Computed values

Q: What does r2SCAN give for cubic ordered Mg1.5Zn1.5P2 [P-43m, no. 215]?
A: The formation energy is -0.37 eV atom⁻¹.

Q: What does PBEsol give for tetragonal Cs2CuAuC4 [P4/mmm, no. 123]?
A: The shear modulus (VRH average) is 14.29 GPa, the VRH Young's modulus is 37.27 GPa, the C11 is 24.08 GPa, the C12 is 14.87 GPa and the C13 is 0.21 GPa.

Q: What does HSE06 give for Pb4GeSe5 [I4]?
A: The calculated band-gap energy is 1.00 eV.
As measured, Pb4GeSe5 (alloy, Fm-3m) has a band gap of 0.35 eV (300 K).

Q: What does RPA@r²SCAN give for hexagonal LaIr3Ni2 [P6/mmm, no. 191]?
A: The formation energy is -0.39 eV atom⁻¹.

Task: estimate the Stillinger-Weber (force field) result for trigonal ordered Cd0.75Zn0.25Se0.625Te0.375 [P3m1, no. 156].
Answer: mean atomic volume 28.5 Å^3/atom

Task: estimate the HISS result for FePt2Ni [P4/mmm] (-1.5% biaxial strain in the (001) plane).
Answer: density of states N(E) averaged over approximately EF ± 0.2 eV 0.209 states/eV per atom, spin polarisation in the vicinity of the Fermi level -20.38 % and largest atomic spin magnetic moment 3.753 μ_B

Task: estimate the r2SCAN result for tetragonal LuNb2Al4 [I4/mmm, no. 139].
Answer: C33 215.8 GPa, C44 84.91 GPa, VRH Poisson's ratio 0.223, vL (polycrystal) 6.175 km/s, polycrystalline transverse sound velocity 3.689 km/s and Debye temperature derived from elastic moduli 462.6 K

Task: estimate the PBEsol result for tetragonal In2NBi [P4/nmm, no. 129].
Answer: calculated band-gap energy 0.00 eV

Q: What does r2SCAN give for orthorhombic Fe4Co4PtNi [Amm2, no. 38]?
A: The net magnetization is 1.94 μ_B/atom.

Q: What does rev-vdW-DF2 give for rhombohedral TaS2 [R-3m, no. 166] ([0001] axis strained uniaxially by +1%)?
A: The calculated band-gap energy is 0.00 eV.

Task: estimate the rVV10 result for orthorhombic C4H10N2O4 [Pccn, no. 56] (ε_biax = -1% in the (010) plane).
Answer: energy difference ΔE with respect to the unstrained lattice 0.173 meV/atom and average in-plane normal stress (+ tensile, − compressive) -0.322 GPa

Task: estimate the r²SCAN+D3(BJ) result for triclinic C3H5N9 [P-1, no. 2] (biaxially strained by +2% in the (001) plane, cell otherwise fixed) (remark: doubtful).
Answer: hole effective mass (harmonic mean over directions) 5.645 m_0